Computed values

Measurements on ZnGeN2 (Pna21) find a highest zone-centre phonon of 785.9 cm⁻¹ (single crystal, polarized micro-Raman). We ran PET-OMAD-S+D3(BJ) (machine-learned potential) on ZnGeN2 (zinc germanium nitride) (space group #160) (remark: without LO-TO splitting) and found that its ω_max(Γ) is 779 1/cm.
When ZrGeSiO6 (space group #3) (at a pressure of 10 GPa) is calculated with GGA-PBEsol, the atomic volume is 16.3 Å^3/atom.
We ran GGA-PBEsol on gamma-triphosphorus pentanitride (space group #44) (+1.2% equibiaxial strain in (001)) (remark: doubtful) and found that its orientationally averaged effective hole mass (harmonic average) is 0.985 m_0.
We ran GGA-PBEsol on Zr6FeTe2 (space group P-62m) (-3% uniaxial strain along [1-100]) and found that its atomic volume is 20.3 Å^3/atom.
We ran GGA-PBEsol on Sr2TiNbO6 (space group #225) (+1% strain applied along the [110] axis) and found that its ρ is 5.498 g/cm^3, its average nearest-neighbor distance ⟨d_NN⟩ is 2.133 angstrom, its shortest Nb–neighbor distance in the first coordination shell is 1.990 angstrom, its maximum distance from Nb to its first-shell neighbors is 1.998 angstrom and its mean strain normal to the load axis is -0.273 %.
We ran GGA-PBE on a two-dimensional crystal of WMoO6 (biaxially strained in plane by -1.5%) and found that its average nearest-neighbor distance ⟨d_NN⟩ is 1.796 angstrom, its thickness d from the bottommost to the topmost atom is 6.631 angstrom, its shortest Mo–neighbor distance in the first coordination shell is 1.674 angstrom and its maximum distance from Mo to its first-shell neighbors is 1.674 angstrom.
When Ga4P3As (space group Pmm2) is calculated with SevenNet-l3i5 (machine-learned potential), the atomic volume is 21.4 Å^3/atom.
When NbMoS3Se (space group #156) (at a pressure of 6 GPa) is calculated with PBE+D3(BJ), the atomic volume is 17.0 Å^3/atom.
When SnCd3Se2Te2 (space group #12) (lattice parameters set to SnGe3Se2Te2 values) is calculated with GGA-PBEsol, the average nearest-neighbor distance ⟨d_NN⟩ is 2.836 angstrom and the Cd-site bond length averaged over the 6 nearest neighbours is 2.897 angstrom.
When CaCu5 (space group #191) is calculated with GGA-PBE, the mean density of states in a window of roughly ±0.2 eV centred on E_F is 0.420 states/eV per atom.
When Al3PAs2 (space group #119) (lattice parameters set to Ga3PAs2 values) is calculated with SevenNet-l3i5 (machine-learned potential), the shear modulus (VRH average) is 34.57 GPa, the Young's modulus (Voigt–Reuss–Hill average) is 89.32 GPa, the C11 is 125.2 GPa, the C12 is 32.51 GPa, the C13 is 56.35 GPa and the C33 is 102.9 GPa.
Measurements on PbTiO3 (P4mm) find a Young's modulus of 81 GPa (298 K), a C11 of 235 GPa (perovskite, 300 K, Brillouin scattering), a C12 of 101 GPa (Brillouin scattering) and a C13 of 99 GPa (single crystal, Brillouin scattering). When tetragonal PbTiO3 (space group P4mm) is calculated with GGA-PBE, the shear modulus (VRH average) is 38.33 GPa, the Young's modulus (Voigt–Reuss–Hill average) is 95.86 GPa, the C11 is 174.8 GPa, the C12 is 80.79 GPa and the C13 is 47.23 GPa.
When R8 germanium (biaxially strained by -2.25% in the (11-20) plane, cell otherwise fixed) is calculated with PET-OMat-S (machine-learned potential), the E(ε) − E(0) is 9.045 meV atom⁻¹ and the mean in-plane stress σ_∥ (positive = tensile) is -3.128 GPa.
We ran GW (G0W0 from PBE) on MgPbO2 (space group #129) (+0.8% strain applied along the [001] axis) and found that its theoretical E_g (direct) is 2.784 eV.
When hexagonal titanium diboride (+3.38% [0001]/[1-100] shear strain) is calculated with SevenNet-0 (machine-learned potential), the wavenumber of the lowest-lying optical phonon at the Brillouin zone centre (negative if imaginary) is 339.3 1/cm.
When TiCoGe (space group #189) (-1.5% equibiaxial strain in (0001)) is calculated with MACE-MPA-0 (machine-learned potential), the atomic volume is 13.6 Å^3/atom.
When MnCoNi2 (space group #47) (-0.75% strain applied along the [010] axis) is calculated with BLYP, the theoretical bandgap is 0.00 eV.
We ran MACE-MPA-0 (machine-learned potential) on FeB (iron monoboride) (space group #62) (biaxially strained by -1.5% in the (001) plane, cell otherwise fixed) and found that its E(ε) − E(0) is 6.845 meV atom⁻¹ and its mean in-plane stress σ_∥ (positive = tensile) is -9.676 GPa.
Experimentally, FeScO3 (R3c) has an ordered moment of 3.71 μB (for Fe, roughly, at 5 K). When FeScO3 (space group #155) is calculated with GGA-PBEsol, the shear modulus (VRH average) is 76.20 GPa, the Young's modulus (Voigt–Reuss–Hill average) is 201.4 GPa and the highest spin moment of any atom is 3.453 μB.
When CrNi2B3 (space group #38) is calculated with GGA-PBE (remark: doubtful: it includes the strain energy of another functional's geometry), the ΔE_f is -0.27 eV atom⁻¹.
We ran GGA-PBEsol on Sc2GaN3 (space group #164) (-0.8% strain applied along the [11-20] axis) and found that its wavenumber of the lowest-lying optical phonon at the Brillouin zone centre (negative if imaginary) is 109.0 1/cm.
When a sheet of In2Te3 is calculated with GGA-PBEsol, the average nearest-neighbor distance ⟨d_NN⟩ is 2.904 angstrom, the thickness d from the bottommost to the topmost atom is 6.989 angstrom, the lattice constant a is 4.175 angstrom and the In-site bond length averaged over the 6 nearest neighbours is 2.983 angstrom.
When PdAuPb8 (space group C222) is calculated with GGA-PBEsol, the theoretical bandgap is 0.00 eV.
We ran r2SCAN meta-GGA on Zn3S2Te (space group #119) (remark: without LO-TO splitting) and found that its ω_max(Γ) is 306 1/cm.
We ran GGA-PBEsol on Al2CS (space group #156) (remark: without LO-TO splitting) and found that its ω_max(Γ) is 729 1/cm.
We ran PET-OMat-S (machine-learned potential) on GaB3P4 (space group Amm2) (Imm2 order) and found that its energy relative to the ordered P-43m structure is 4.213 meV atom⁻¹.
As measured, unstrained TeO2 (paratellurite, P41212) has a density of 6 g/cm³ (293 K). As measured, unstrained TeO2 (paratellurite, tetragonal, P41212) has a = 4.81, c = 7.613 Å. When alpha-tellurium dioxide (+1.6% equibiaxial strain in (001)) is calculated with GGA-PBE, the lattice constant a is 5.056 angstrom, the c lattice constant is 7.595 angstrom, the ρ is 5.461 g/cm^3, the average nearest-neighbor distance ⟨d_NN⟩ is 1.909 angstrom, the shortest O–neighbor distance in the first coordination shell is 1.909 angstrom and the maximum distance from O to its first-shell neighbors is 1.909 angstrom.
We ran WC on Si2SnGeO8 (space group #35) and found that its ΔE_f is -2.18 eV atom⁻¹.
We ran rev-vdW-DF2 on Cs2CdSnBr2Cl4 (space group #139) and found that its ΔE_f is -1.61 eV atom⁻¹.
We ran r2SCAN meta-GGA on SnSi5Ge6 (space group #156) (-3% equibiaxial strain in (0001)) and found that its E(ε) − E(0) is 24.74 meV atom⁻¹ and its mean in-plane stress σ_∥ (positive = tensile) is -6.367 GPa.
We ran GGA-PBEsol on InAlN2 (space group Pmmn) and found that its ρ is 6.716 g/cm^3, its average nearest-neighbor distance ⟨d_NN⟩ is 2.086 angstrom, its lattice constant a is 3.047 angstrom, its lattice parameter b is 4.420 angstrom, its c lattice constant is 6.235 angstrom and its In-site bond length averaged over the 6 nearest neighbours is 2.278 angstrom.
We ran GGA-PBEsol on ZrMoCo4 (space group F-43m) and found that its mean density of states in a window of roughly ±0.2 eV centred on E_F is 1.668 states/eV per atom.